Computed values

W$_{3}$Ni (space group Pm$\bar{3}$m, #221) by DFT-PBE => E$_{form}$ 0.18 eV per atom
RuCoSi$_{2}$ (space group P4/mmm, #123) by DFT (LDA) (remark: doubtful: it includes the strain energy of another functional's geometry) => E$_{form}$ -0.62 eV per atom
ScGa$_{2}$AlN$_{4}$ (space group Cmmm, #65) by DFT (LDA) => E$_{form}$ -1.12 eV per atom
TaRhAl2 (space group P4/mmm) by DFT-PBE => E$_{form}$ -0.46 eV per atom
LuAuGe (space group P63mc) by PET-OMAD-S (machine-learned potential) => E$_{form}$ -0.79 eV per atom
IrCuIn$_{2}$ (space group P4/mmm, #123) by DFT-r2SCAN => E$_{form}$ -0.01 eV per atom
ScGaAlN$_{3}$ (space group I4mm, #107) by PET-MAD-S 1.6 (machine-learned potential) => E$_{form}$ -1.23 eV per atom
RbLuTe$_{2}$ (space group R$\bar{3}$m, #166) by DFT-PBEsol => E$_{form}$ -1.30 eV per atom
MoWAl$_{6}$ (space group P4/mmm, #123) by SevenNet-l3i5 (machine-learned potential) => E$_{form}$ -0.31 eV per atom
Nb$_{2}$RuC (space group P6$_{3}$/mmc, #194) by MACE-MPA-0 (machine-learned potential) => E$_{form}$ -0.34 eV per atom
γ-TiCu (space group P4/nmm, #129) by DFT-r2SCAN => E$_{form}$ -0.15 eV per atom [lab value: formation enthalpy -22.2 kJ/mol (powder, calorimetry)]
Ti$_{2}$TaRu$_{3}$ (space group P4/mmm, #123) by vdW-DF-cx => E$_{form}$ -0.61 eV per atom